Computed values

compound, space group, case, experiment, theory, result
Y5Ge3, "P63/mcm, No. 193", -, -, r2SCAN, magnetization M 0.00 μ_B/atom
Ni2SrGe, "P63/mmc, No. 194", -, -, r2SCAN, ΔHf -0.41 eV per atom
InAgTeSe, "Cc, No. 9", -, -, HSE06, theoretical band gap 0.92 eV
Nd3Ni2Al5, P4/mbm, "(110) surface, no spin", -, r2SCAN+rVV10, work function Φ 2.96 eV
W2BaO6, "C2/m, No. 12", -, -, r2SCAN, shear modulus of elasticity 43 GPa; tensile modulus 114 GPa
V3Mn2O8, "P63mc, No. 186", -, -, r2SCAN, atomic volume 10.6 Å³ per atom
RbKO2H2, "P21, No. 4", -, -, r2SCAN+rVV10, mass per unit volume 3.07 g/cm³; formation energy with respect to competing phases 4 meV/atom; cohesive energy per atom 3.48 eV per atom
PtCaO3, "Cmcm, No. 63", -, -, r2SCAN, ΔHf -1.79 eV per atom
PbO2, I-42d, -, PbO2 (P42/mnm): formation enthalpy = -276.65 kJ/mol (298 K), r2SCAN, ΔHf -0.59 eV per atom
zinc-blende indium(III) phosphide, -, (110) surface, "surface energy = 0.86 J/m² (single crystal, (110) face, indentation bend fracture)", r2SCAN, surface energy σ 0.72 J m⁻²
InAu2Ag2, "C2/m, No. 12", (100) surface, -, r2SCAN, surface energy σ 0.85 J m⁻²
Ni4MnCe, "F-43m, No. 216", -, "saturation moment per atom = 0.8233 μB (cubic MgCu4Sn-type, 2 K, magnetization)", r2SCAN, magnetization M 0.84 μ_B/atom